{"compound": "WSiC2", "space_group": "P3m1", "system": "neutral C-on-Si antisite (site 2 of 2), 32-atom cell", "method": "GGA-PBEsol", "mean radial displacement of the defect's first coordination shell (positive outward) [Å]": -0.220, "maximum host-atom displacement [Å]": 0.225}
{"compound": "TaWO₄", "space_group": "Cmmm, #65", "method": "GGA-PBEsol", "lattice parameter a [Å]": 7.004, "lattice parameter b [Å]": 7.048, "cell length c [Å]": 2.760, "crystal density [g/cm^3]": 10.45, "mean nearest-neighbor separation [Å]": 1.994, "shortest interatomic distance [Å]": 1.976}
{"compound": "GaSe", "space_group": "P63/mmc", "method": "PET-MAD-S 1.6 (machine-learned potential)", "volume [Å^3/atom]": 20.7, "observed": "GaSe (P-6m2): volume = 24.14 Å³/atom (diffraction)"}
{"compound": "MgNi₂O₄", "space_group": "I4₁/a, #88", "method": "mBJ", "average electron effective mass [mₑ]": 2.18}
{"compound": "ordered AgBr₀.₂₅Cl₀.₇₅", "space_group": "Pm-3m, #221", "method": "GGA-PBEsol", "average high-frequency dielectric constant": 5.707, "n_∞ (orientational average)": 2.389, "Δn (n_e − n_o)": 0.000}
{"compound": "(110) ordered Sc₀.₅In₀.₅N surface", "space_group": "P4/mmm, #123", "system": "9.2 Å film", "method": "GGA-PBE", "CBM depth below vacuum [eV]": 3.84}
{"compound": "1T-SnSe2", "space_group": "P-3m1", "system": "sheet, 1 layer", "method": "HSE06@PBE", "calculated band gap [eV]": 1.44, "observed": "bulk SnSe2 (1T layered hexagonal (trigonal), P-3m1): band gap = 1.0 eV (optical absorption)"}
{"compound": "CaBr₂", "system": "2D form", "method": "GGA-PBE", "CBM depth below vacuum [eV]": 2.58}
{"compound": "MoN", "space_group": "P6₃/mmc, #194", "system": "neutral Mo vacancy defect (site 2 of 2), 32-atom cell", "method": "GGA-PBE", "density of states within about 0.4 eV of the Fermi energy [states/eV per atom]": 0.412}
{"compound": "MnZnS₂", "space_group": "P4/mmm, #123", "method": "GGA-PBE", "volume [Å^3/atom]": 16.8}
{"compound": "(11-20) In₃P₂As surface", "space_group": "P3m1, #156", "system": "8.3 Å film", "method": "LDA", "CBM depth below vacuum [eV]": 4.19}
{"compound": "WSSe", "space_group": "P-6m2, #187", "system": "neutral Se vacancy defect, 24-atom cell, from the pure elements", "method": "LDA", "remark": "doubtful: it includes the strain energy of another functional's geometry", "E_form [eV]": 3.04}
{"compound": "GeCSi₆", "space_group": "R3, #146", "method": "GGA-PBE", "density of states within about 0.4 eV of the Fermi energy [states/eV per atom]": 0.147}
{"compound": "Cu₂O", "space_group": "Pn-3m, #224", "system": "Cl dopant on an O site, 1 in 8", "method": "SevenNet-l3i5 (machine-learned potential)", "substitution energy E_sub [eV]": 1.44}
{"compound": "berndtite (SnS₂)", "space_group": "P-3m1, #164", "system": "2D form, 4 layers", "method": "LDA", "cleaving energy [J/m2]": 0.17}
{"compound": "(110) B11 TiAg surface", "space_group": "P4/nmm, #129", "system": "4.1 Å film", "method": "GGA-PBEsol", "electron work function [eV]": 3.98}
{"compound": "Sb₂O₂BrI", "space_group": "P4mm, #99", "method": "PBE+D3(BJ)", "volume [Å^3/atom]": 21.3}
{"compound": "ordered PdTe₀.₅Se₁.₅", "space_group": "P2₁, #4", "system": "neutral Pd vacancy defect (next to 4 Se), 24-atom cell", "method": "SCAN", "calculated widest DOS gap near the Fermi level E_F [eV]": 0.415, "calculated energy gap between occupied and unoccupied states [eV]": 0.000}
{"compound": "ordered Ga₀.₇₅Al₀.₂₅N", "space_group": "Amm2, #38", "system": "neutral N vacancy defect (next to 4 Ga), 32-atom cell, from the pure elements", "method": "LDA", "remark": "doubtful: it includes the strain energy of another functional's geometry", "E_form [eV]": 4.58}
{"compound": "Sn₃Se₄S₂", "space_group": "P-1, #2", "system": "2D form, 1 layer", "method": "PBE+D3(BJ)", "formation enthalpy [eV/atom]": -0.34}
{"compound": "(100) CdZn₂S₂Se surface", "space_group": "I-4m2, #119", "system": "5.9 Å film", "method": "PBEsol+D3(BJ)", "CBM depth below vacuum [eV]": 3.92}
{"compound": "Fe3Sn", "space_group": "P63/mmc", "system": "(0001) surface, 8.5 Å film", "method": "GGA-PBEsol", "net magnetization [μ_B/atom]": 1.68}
{"compound": "MgHg2", "space_group": "I4/mmm", "system": "(100) surface, 7.8 Å film", "method": "MACE-MPA-0 (machine-learned potential)", "γ_surf [J/m2]": 0.44}
{"compound": "ordered In₀.₈Al₀.₂P", "space_group": "R3m, #160", "method": "GGA-PBE", "remark": "doubtful: it includes the strain energy of another functional's geometry", "formation enthalpy [eV/atom]": -0.31}
{"compound": "HfZr₂CN₂", "space_group": "P-3m1, #164", "method": "GGA-PBEsol", "elastic tensor component C33 [GPa]": 445.4, "elastic tensor component C44 [GPa]": 197.6, "Poisson's ratio (Voigt–Reuss–Hill average)": 0.223, "polycrystalline longitudinal elastic wave velocity v_l [km/s]": 7.290, "polycrystalline shear wave velocity [km/s]": 4.354, "θ_D^el [K]": 626.7}
{"compound": "(10-10) anti-NiAs-type NbN surface", "system": "10.3 Å film", "method": "MACE-MPA-0 (machine-learned potential)", "γ_surf [J/m2]": 1.73}
{"compound": "Ag₂SbPS₆", "space_group": "Cm, #8", "method": "r²SCAN", "reciprocal of the direction-averaged inverse hole effective mass [mₑ]": 1.761}
{"compound": "Mo3TlTe3", "space_group": "P63/m", "system": "(0001) surface, 9.1 Å film", "method": "GGA-PBEsol", "calculated lowest direct band-gap energy E_dir [eV]": 0.174}
{"compound": "InGaAl₂O₆", "space_group": "R3, #146", "method": "GGA-PBEsol", "volume [Å^3/atom]": 10.3}
{"compound": "(110) NaAlAsI surface", "space_group": "Fmmm, #69", "system": "8.8 Å film", "method": "GGA-PBE", "ionisation energy [eV]": 4.38}
{"compound": "(100) GeSc₂Te₄ surface", "space_group": "I-4m2, #119", "system": "5.9 Å film", "method": "LDA", "γ_surf [J/m2]": 0.33}
{"compound": "SrAuBi", "space_group": "P63/mmc", "system": "(11-20) surface, 9.8 Å film", "method": "PW91", "remark": "doubtful: it includes the strain energy of another functional's geometry", "γ_surf [J/m2]": 0.54}